According to PBEsol, intermetallic ZnCd2 (Fm-3m, No. 225) (at the lattice parameters of ZnSn2) has a mean free path le of conduction electrons at 300 K of 7.692 nm.
At the PBEsol level, BeCdGeS2O2 (C2, No. 5) shows a longitudinal sound velocity vl (polycrystalline) of 5.096 km s⁻¹, an aggregate shear-wave velocity VS of 2.799 km s⁻¹ and a θD^el of 371.1 K.
At the PBEsol level, intermetallic YCuIn5 (P4/mmm, No. 123) shows an elastic stiffness constant C33 of 91.34 GPa, an elastic stiffness constant C44 of 17.45 GPa, a Poisson's ratio (Voigt–Reuss–Hill average) of 0.353, a longitudinal sound velocity vl (polycrystalline) of 3.506 km s⁻¹, an aggregate shear-wave velocity VS of 1.673 km s⁻¹ and a θD^el of 198.4 K.
According to PBEsol, wurtz-stannite Ag2CdSiS4 ((010) biaxial strain, ε = +1.2%) has a computed direct gap Eg,dir of 1.000 eV. As measured, unstrained Ag2CdSiS4 (Pmn21) has a band gap of 2.56 eV (powder, diffuse reflectance).
According to r²SCAN, intermetallic PtNi2Zn (I-4m2, No. 119) has an enthalpy of formation of -0.26 eV atom⁻¹.
At the vdW-DF-cx level, Hf2PdAu3 (P4mm) shows a density of electronic states g(E) within roughly 0.4 eV on either side of the Fermi level of 0.329 states/eV per atom.
At the r2SCAN+D3(BJ) level, NbSe2Br2 (P-1, No. 2) shows an enthalpy of formation of -1.00 eV atom⁻¹.
According to vdW-DF3-opt2, Cs3AuC4N4 (R3c, No. 161) (remark: doubtful) has a hole effective mass mh* harmonically averaged over directions of 3.756 m0.